Simulation summary

Within rev-vdW-DF2, a Bi-on-Ir substitution in NiAs-type IrSn (16.7% Bi) is found to have an electronic DOS in a window of about ±0.4 eV centered on the Fermi energy of 0.602 states/eV per atom.
ordered Hf1.5Ti0.5Pt3Ni3 (Fmm2) was studied in r2SCAN (remark: doubtful: the average over energy may be far from the value at the Fermi level itself, and can even change the other way), where its electronic DOS in a window of about ±0.4 eV centered on the Fermi energy equals 0.362 states/eV per atom.
Within rVV10, I_Se (site 2 of 4) in ordered In0.625Ga0.375Se0.5S0.5 (P1) (substitution level 1/8) (remark: doubtful) is found to have a substitutional energy of 0.8 eV.
Within PET-OMat-S+D3(BJ) (machine-learned potential), YHBrI (R3m) is found to have a B_0 of 31 GPa.
Within r2SCAN, Ti_Nb in Nb2Mn3Ge (P6_3/mmc) (substitution level 1/12) (remark: doubtful) is found to have an electronic DOS in a window of about ±0.4 eV centered on the Fermi energy of 0.832 states/eV per atom, a spin polarization near the Fermi level of -2.30 %, a total spin magnetic moment of the cell of 28.04 μ_B and a maximum spin magnetic moment on a single atom of 2.429 μ_B.
A neutral O vacancy (site 3 of 3) in Hf3ZrO8 (C2/m) (36-atom cell) was studied in HSE06, where its average outward movement of the atoms coordinating the defect site equals -0.011 Å and its displacement d_max of the most displaced host atom equals 0.058 Å.
Si_Ge in La4Ge2As (I-42d) (substitution level 1/8) was studied in r2SCAN+SOC, where its electronic DOS in a window of about ±0.4 eV centered on the Fermi energy equals 0.708 states/eV per atom.
Measurements on ErPt (Pnma) find an ordered moment of 8.1 μB (polycrystal, for Er, 4.2 K, neutron diffraction). ErPt (Pnma) was studied in r2SCAN, where its electronic DOS in a window of about ±0.2 eV centered on the Fermi energy equals 1.586 states/eV per atom, its spin polarization near the Fermi level equals -67.14 % and its maximum spin magnetic moment on a single atom equals 2.839 μ_B.
Within r2SCAN, Ru_Pd in A15 V3Pd (substitution level 1/8) is found to have an a-axis length of 4.776 Å, an average of the 12 shortest interatomic distances from the doping site of 2.641 Å and a relative change in mean atomic volume of -0.304 %.
Within r2SCAN, MgNiIn5 (P4/mmm) is found to have an a-axis length of 4.484 Å and a cell length c of 7.662 Å.
Experiment gives GaSe (P63/mmc) a band gap of 2.01 eV (295 K, photoluminescence peak). Within rMS-RPBEl, β-GaSe is found to have a calculated widest band gap in the vicinity of the Fermi level of 1.360 eV and a calculated gap between the highest occupied and lowest unoccupied levels of 1.360 eV.
A sheet of Sn4Ge4Se5Te3 (Pm) (1 layer) was studied in HSE06 (remark: doubtful: the cells may differ in a second way, such as a distortion that only some of them made, so their differences needn't come from the stated change), where its calculated lowest direct bandgap equals 0.864 eV.